{"compound": "Li2Pd3SN8", "space_group": "R-3m", "method": "MACE-MPA-0 (machine-learned potential)", "lowest optical phonon at the zone centre (negative if imaginary) [cm⁻¹]": 32.22}
{"compound": "AgCuHgI4", "space_group": "P222", "system": "ε_biax = -1% in the (001) plane", "method": "DFT-PBE", "longest distance from Ag to its first shell of neighbours [Å]": 2.858, "strain normal to the (001) plane [%]": 1.197}
{"compound": "Ga2Al2SnO8", "space_group": "C2/m", "system": "ε_biax = +1% in the (100) plane", "method": "DFT (r2SCAN)", "longest distance from Ga to its first shell of neighbours [Å]": 2.088, "strain normal to the (100) plane [%]": -1.131}
{"compound": "CuSnZnO3", "space_group": "P4mm", "method": "rev-vdW-DF2", "density [g/cm³]": 5.422, "mean distance to the nearest neighbour [Å]": 2.025, "lattice constant a [Å]": 3.878, "lattice constant c [Å]": 12.04, "mean distance from the Cu site to its 4 nearest neighbours [Å]": 1.964}
{"compound": "rutile magnesium difluoride", "space_group": "P4_2/mnm", "system": "relaxed from the Pnnm structure", "method": "GW (G0W0@LDA)", "theoretical smallest direct gap [eV]": 12.14, "experiment": "band gap = 12.2 eV"}
{"compound": "NiCu", "space_group": "P4/nmm", "method": "DFT-PBEsol", "density of states within about 0.2 eV of the Fermi level [states/eV per atom]": 1.103, "mean Fermi velocity [10⁵ m/s]": 2.552, "spin polarisation near the Fermi level [%]": -63.88, "largest spin moment on one atom [μB]": 0.501}
{"compound": "AlB2-type yttrium diboride", "space_group": "P6/mmm", "method": "DFT (r2SCAN)", "formation energy [eV per atom]": -0.64}
{"compound": "2H-copper(I) gallium oxide", "space_group": "P6_3/mmc", "method": "DFT-PBE", "volume [Å³ per atom]": 11.4, "experiment": "CuGaO2 (R-3m): volume = 11.32 Å³/atom (diffraction)"}
{"compound": "Pb3ZrTi2O9", "space_group": "P4mm", "system": "ε_biax = +2% in the (001) plane, all other strains zero", "method": "SevenNet-l3i5 (machine-learned potential)", "remark": "doubtful: it relaxed to a cell whose proportions differ from the given one's by over 8%", "energy relative to the unstrained cell [meV/atom]": 8.613, "mean in-plane stress, positive in tension [GPa]": 4.536}
{"compound": "phenacite-type germanium(IV) nitride", "system": "ε_biax = +1.5% in the (0001) plane, all other strains zero", "method": "PET-MAD-S 1.6 (machine-learned potential)", "energy relative to the unstrained cell [meV/atom]": 7.635, "mean in-plane stress, positive in tension [GPa]": 6.417}
{"compound": "ordered Cd0.8Hg0.2Se", "space_group": "I-4m2", "method": "Stillinger-Weber (force field)", "shear modulus (Hill average) [GPa]": 28.41, "Young's modulus (Hill average) [GPa]": 72.34, "elastic constant C11 [GPa]": 93.90, "elastic constant C12 [GPa]": 27.62, "elastic constant C13 [GPa]": 37.91, "elastic constant C33 [GPa]": 83.59}
{"compound": "CaAl2TiO6", "space_group": "P4/mmm", "method": "SCAN", "mean electron effective mass [electron masses]": 0.95}
{"compound": "disodium peroxide (NaO)", "space_group": "P-62m", "method": "DFT-PBEsol", "lowest optical phonon at the zone centre (negative if imaginary) [cm⁻¹]": 148.5, "mean electronic relative permittivity": 2.506, "long-wavelength refractive index (mean over directions)": 1.583, "birefringence (extraordinary less ordinary index)": 0.137}
{"compound": "ordered In0.75Ga0.25S", "system": "2D sheet", "method": "PBE+D3", "theoretical smallest direct gap [eV]": 2.225}
{"compound": "B2 TiRu", "space_group": "Pm-3m", "system": "+1.2% strain applied along the [110] axis", "method": "DFT-PBE", "density [g/cm³]": 8.427, "mean distance to the nearest neighbour [Å]": 2.656, "shortest distance from Ru to its first shell of neighbours [Å]": 2.656, "longest distance from Ru to its first shell of neighbours [Å]": 2.687, "mean transverse strain [%]": -0.355}
{"compound": "Pb3C2Ge", "space_group": "Imm2", "method": "DFT-PBE", "density of states within about 0.2 eV of the Fermi level [states/eV per atom]": 0.161}
{"compound": "nickel monoboride (NiB)", "space_group": "P6_3/mmc", "system": "ε_biax = +3% in the (0001) plane, all other strains zero", "method": "DFT-PBEsol", "lowest optical phonon at the zone centre (negative if imaginary) [cm⁻¹]": 183.4}
{"compound": "Sn3Sb2", "space_group": "Pn-3m", "method": "DFT (LDA)", "remark": "doubtful: the k-mesh, or the interpolation on it, may be too coarse", "density of states within about 0.2 eV of the Fermi level [states/eV per atom]": 0.293}
{"compound": "Sb2CO5", "space_group": "Imm2", "method": "r2SCAN+D3(BJ)", "remark": "doubtful: it includes the strain energy of another functional's geometry", "formation energy [eV per atom]": -1.23}
{"compound": "Cu2InAlO4", "space_group": "P-3m1", "method": "DFT-PBEsol", "mean electron effective mass [electron masses]": 0.54}
{"compound": "W3MoS6Te2", "space_group": "Pm", "system": "ε_biax = +1.5% in the (001) plane, all other strains zero", "method": "PBE0@PBE", "theoretical smallest direct gap [eV]": 2.507}
{"compound": "Ga2In3N4As", "space_group": "Imm2", "method": "DFT (r2SCAN)", "density [g/cm³]": 6.465, "mean distance to the nearest neighbour [Å]": 2.129, "lattice constant a [Å]": 3.517, "lattice constant b [Å]": 3.529, "lattice constant c [Å]": 25.46, "mean distance from the In site to its first shell of neighbours [Å]": 2.170}
{"compound": "DyTiSi", "space_group": "P4/nmm", "method": "DFT (r2SCAN)", "density of states within about 0.2 eV of the Fermi level [states/eV per atom]": 2.441, "spin polarisation near the Fermi level [%]": -64.08, "largest spin moment on one atom [μB]": 4.919, "experiment": "ordered moment = 9.4 μB (for Dy, give or take 0.3, at 2 K, by neutron diffraction, on a powder)"}
{"compound": "CrMoC2", "space_group": "R-3m", "method": "PET-OMat-S (machine-learned potential)", "bulk modulus [GPa]": 252}
{"compound": "BiSb3Se3Te3", "system": "2D sheet, uniaxial strain of +3% in the sheet plane, transverse to the shortest primitive vector", "method": "DFT (r2SCAN)", "remark": "doubtful", "ionization potential [eV]": 5.63}
{"compound": "iron monotelluride (FeTe)", "system": "2D sheet", "method": "DFT-PBEsol", "remark": "doubtful: the cells may be in different spin or electronic states, so their differences needn't come from the stated change", "lattice constant a [Å]": 3.551, "mean distance to the nearest neighbour [Å]": 2.528, "height between the outermost atoms [Å]": 3.646}
{"compound": "ordered Ga0.75Al0.25As", "space_group": "Pmm2", "system": "ε_biax = +2% in the (100) plane", "method": "GFN1-xTB (tight binding)", "volume [Å³ per atom]": 24.1}
{"compound": "hexagonal cadmium(II) telluride", "method": "PET-OMAD-S+D3(BJ) (machine-learned potential)", "remark": "without LO-TO splitting", "highest zone-center phonon frequency [cm⁻¹]": 156, "experiment": "CdTe (F-43m): highest zone-centre phonon = 141 cm⁻¹ (Raman scattering)"}
{"compound": "cubic niobium(IV) carbide", "system": "ε_biax = +0.8% in the (001) plane", "method": "PET-MAD-S 1.6 (machine-learned potential)", "volume [Å³ per atom]": 11.5, "experiment": "unstrained NbC (Fm-3m): volume = 11.16 Å³/atom (diffraction)"}
{"compound": "hexagonal barium titanium oxide", "space_group": "P6_3/mmc", "system": "ε_biax = -3% in the (0001) plane, all other strains zero", "method": "rigid-ion Morse (force field)", "energy relative to the unstrained cell [meV/atom]": 28.45, "mean in-plane stress, positive in tension [GPa]": -12.30}
{"compound": "aluminium nitride (AlN)", "system": "2D sheet", "method": "DFT-PBE", "electron affinity [eV]": 2.41}
{"compound": "ordered PtGe0.125Si0.875", "space_group": "Cm", "method": "DFT (r2SCAN)", "density of states within about 0.4 eV of the Fermi level [states/eV per atom]": 0.230}